Computed values

According to HSE06, zirconium aluminum sulfide (Zr3AlS) (No. 63) has an average volume per atom of 20 Å^3/atom.

According to PET-OMat-S (machine-learned potential), intermetallic HfMnIr (No. 74) has an average volume per atom of 16 Å^3/atom.

At the PET-MAD-S 1.6 (machine-learned potential) level, BeHgGe2P4 (No. 5) shows an average volume per atom of 20 Å^3/atom.

In experiments on HgCl (I4/mmm), the volume is 27.35 Å³/atom (diffraction). At the HSE06+D3 level, calomel (mercurous chloride) shows an average volume per atom of 29 Å^3/atom.

According to GFN1-xTB (tight binding), InB3N4 (No. 8) (remark: doubtful: it relaxed to a cell whose proportions differ from the given one's by over 8%) has an average volume per atom of 12 Å^3/atom.

At the rev-vdW-DF2 level, ordered Zn0.5Hg0.5Se (No. 11) shows an average volume per atom of 26 Å^3/atom.

According to PBEsol, sodium pyrosilicate (Na6Si2O7) (No. 13) has an average volume per atom of 13 Å^3/atom.

According to PET-OMat-S (machine-learned potential), intermetallic Ni2Pd4Cu3In3 (No. 156) (under 3 GPa pressure) has an average volume per atom of 15 Å^3/atom.

According to rVV10, C2N2O3 (No. 62) has an average volume per atom of 14 Å^3/atom.

At the r2SCAN level, ordered In0.8Ga0.2P0.6As0.4 (No. 44) (+1% equibiaxial strain in (001)) shows an average volume per atom of 26 Å^3/atom.

At the HSE06 level, Fr2HfH6 (P-3m1) shows an average volume per atom of 21 Å^3/atom.

In experiments on GeS (Pnma), the volume is 20.48 Å³/atom (diffraction). At the r2SCAN level, rock-salt GeS (Fm-3m) shows an average volume per atom of 20 Å^3/atom.